First-principles data

According to MACE-MPA-0 (machine-learned potential), Ge4Sn2SeTe5 (P3m1, no. 156) has a formation energy per atom of -0.2 eV atom⁻¹. According to MACE-MPA-0 (machine-learned potential), Li2NaTa3O9 (P-3m1, no. 164) has a formation energy per atom of -2.8 eV atom⁻¹. At the r²SCAN level, BaCaS2 (R-3m) shows a formation energy per atom of -2.4 eV atom⁻¹. At the HSE level, LuPO4 (lutetium(III) phosphate) (P4/nbm, no. 125) shows a formation energy per atom of -3.0 eV atom⁻¹. Experimentally, LuPO4 (I41/amd) has a formation enthalpy of -1956 kJ/mol (powder, 298.15 K, oxide-melt solution calorimetry). At the LDA level, InGa2AlSb2As2 (Amm2, no. 38) shows a formation energy per atom of -0.2 eV atom⁻¹. At the GGA-PBEsol level, Li2InGaTe4 (I-42m, no. 121) shows a formation energy per atom of -0.6 eV atom⁻¹. At the r²SCAN level, Cd2ZnSeTe2 (C222, no. 21) shows a formation energy per atom of -0.5 eV atom⁻¹. At the GGA-PBEsol level, LaHO2 (P2_1/m, no. 11) shows a formation energy per atom of -2.6 eV atom⁻¹. At the GGA-PBEsol level, sulvanite-type Cu3NbTe4 shows a formation energy per atom of -0.2 eV atom⁻¹. At the rVV10 level, Hf2SSeTe2 (P3m1, no. 156) shows a formation energy per atom of -1.1 eV atom⁻¹. At the r²SCAN level, Cu2In2S3Te (C2) shows a formation energy per atom of -0.6 eV atom⁻¹. At the AM05 level, WSiC2 (P6_3mc, no. 186) (remark: doubtful: it includes the strain energy of another functional's geometry) shows a formation energy per atom of 0.3 eV atom⁻¹.